cubic AgScRb2Br6 [Fm-3m, no. 225]
functional: DFT-PBE
mean electron effective mass: 0.52 m_e

monoclinic Zr2HfO6 [C2, no. 5], keeping the HfTi2O6 lattice
functional: DFT-PBEsol
lowest optical phonon at the zone centre (negative if imaginary): 80.69 cm⁻¹
mean electronic relative permittivity: 3.081
long-wavelength refractive index (mean over directions): 1.755

Hf3Ti3Al6C10 [P-3m1], on the lattice of Hf3V3Al6C10
functional: DFT-r2SCAN
density of states within about 0.4 eV of the Fermi level: 0.109 states/eV per atom

SnSe, two-dimensional (2D) nanosheet, keeping the GeSe lattice
functional: DFT-PBE
mean distance to the nearest neighbour: 2.728 Å
height between the outermost atoms: 3.272 Å

hexagonal Ni2AsBr [P-6m2, no. 187], keeping the Ni2PBr lattice
functional: DFT-HSE06
calculated band gap: 0.00 eV

AlTaO4 [Cmc21], +4.5% shear strain between [001] and [010]
functional: DFT-r2SCAN
calculated smallest direct gap: 3.860 eV

GeBiSbTe4, two-dimensional (2D) nanosheet, +1% in-plane biaxial strain
functional: DFT-PBE
mean distance to the nearest neighbour: 3.020 Å
height between the outermost atoms: 11.15 Å
shortest distance from Sb to its first shell of neighbours: 3.035 Å
longest distance from Sb to its first shell of neighbours: 3.205 Å

rhombohedral Bi [R-3m, no. 166], under 3 GPa
functional: DFT-PBE
remark: without LO-TO splitting
highest zone-center phonon frequency: 98 cm-1
expt.: Bi (A7, R-3m) at ambient pressure: highest zone-centre phonon = 2.9 THz (A1g mode, pump-probe coherent phonon)

HfCo6Si2Ge4 [P-6m2]
functional: MACE-MPA-0 (machine-learned potential)
bulk modulus: 185 GPa

hexagonal ordered Ta0.4Nb0.6N [P-6m2, no. 187], biaxial ε_∥ = +1.6%, (0001) plane
functional: DFT-PBEsol
lattice constant a: 2.978 Å
lattice constant c: 14.24 Å
density: 10.79 g/cm³
mean distance to the nearest neighbour: 2.229 Å
shortest distance from Nb to its first shell of neighbours: 2.230 Å
longest distance from Nb to its first shell of neighbours: 2.238 Å

orthorhombic NbPb2YO6 [Amm2, no. 38]
functional: DFT (LDA)
calculated band gap: 2.69 eV

cubic AuPt3 [Pm-3m, no. 221]
functional: DFT-PBE
remark: doubtful
mean Fermi velocity: 3.482 10⁵ m/s

rock-salt LaAs [Fm-3m, no. 225]
functional: vdW-DF-cx
remark: doubtful: it includes the strain energy of another functional's geometry
formation energy: -1.57 eV/atom
expt.: formation enthalpy = -73 kcal/mol (NaCl structure)

tetragonal In2AlP2As [I-4m2, no. 119]
functional: PET-OMAD-S (machine-learned potential)
remark: without LO-TO splitting
highest zone-center phonon frequency: 393 cm-1

chalcopyrite AlCuSe2
functional: DFT-r2SCAN
density: 4.775 g/cm³
mean distance to the nearest neighbour: 2.407 Å
lattice constant a: 5.595 Å
lattice constant c: 11.04 Å
mean distance from the Al site to its 4 nearest neighbours: 2.402 Å
expt.: density = 4.7 g/cm³ (chalcopyrite), a = 5.617, c = 10.92 Å (chalcopyrite, 298 K)

trigonal ordered CdS0.5Se0.5 [P3m1, no. 156]
functional: vdW-DF-C09
volume: 27.0 Å³/atom

RbNiCl3 [P63/mmc], -0.75% biaxial strain in the (0001) plane
functional: B3LYP
calculated band gap: 4.01 eV

moschelite (HgI) [I4/mmm]
functional: r2SCAN+D3(BJ)
volume: 35.9 Å³/atom
expt.: volume = 35.39 Å³/atom (diffraction)

orthorhombic Mn3Fe [Pmmm, no. 47]
functional: PET-OMat-S (machine-learned potential)
formation energy: -0.01 eV/atom

monoclinic MoW2Si6 [C2/m, no. 12], biaxial ε_∥ = -1%, (010) plane
functional: DFT-r2SCAN
remark: without LO-TO splitting
highest zone-center phonon frequency: 471 cm-1

cubic CaF2
functional: HSE06@PBE
calculated band gap: 9.54 eV
expt.: band gap = 12.1 eV

cubic FeKRb2F6
functional: DFT-PBEsol
remark: doubtful
mean electron effective mass: 8.71 m_e

ferroelectric NbLiO3, +1.6% axial strain in the [11-20] direction
functional: SevenNet-0 (machine-learned potential)
energy relative to the unstrained cell: 1.047 meV/atom
uniaxial stress, positive in tension: 1.867 GPa

PtTiSe4, two-dimensional (2D) nanosheet
functional: DFT-PBE
work function: 5.06 eV

CuGaS2 [P4/mmm], +2% uniaxial strain along [001]
functional: DFT-PBEsol
density of states within about 0.2 eV of the Fermi level: 0.379 states/eV per atom
mean Fermi velocity: 6.934 10⁵ m/s
energy relative to the unstrained cell: 3.155 meV/atom
uniaxial stress, positive in tension: 3.145 GPa

Ti2CO2 [I-4m2]
functional: DFT-PBE
remark: doubtful: it relaxed to a cell whose proportions differ from the given one's by over 8%
volume: 14.0 Å³/atom

trigonal GaIn2SbAs2 [P3m1, no. 156]
functional: PET-OMAD-S (machine-learned potential)
formation energy: -0.13 eV/atom

trigonal Mo2WN3 [P-3m1, no. 164], under biaxial strain of +3% in the (0001) plane, other dimensions fixed
functional: optB88-vdW
density of states within about 0.4 eV of the Fermi level: 0.490 states/eV per atom

ordered Hf0.5Zr0.5Si0.5Ge0.5Te4, two-dimensional (2D) nanosheet, ε = +2% along the shortest lattice translation, zero transverse strain
functional: optB88-vdW
mean electron effective mass: 0.34 m_e

Mo5Cr2 [Fmmm], -1% biaxial strain in the (001) plane
functional: DFT-PBEsol
lattice constant a: 3.042 Å
lattice constant b: 4.307 Å
lattice constant c: 30.17 Å
density: 9.810 g/cm³
mean distance to the nearest neighbour: 2.582 Å
shortest distance from Cr to its first shell of neighbours: 2.558 Å

LuNbC2 [R-3m]
functional: MACE-MPA-0 (machine-learned potential)
formation energy: -0.56 eV/atom

CdZnSSe [P3m1], at 6 GPa
functional: PBE0
calculated smallest direct gap: 2.533 eV
expt.: Cd0.5Zn0.5S0.5Se0.5 (wurtzite, P63mc): band gap = 2.43 eV (film, 300 K, optical transmission)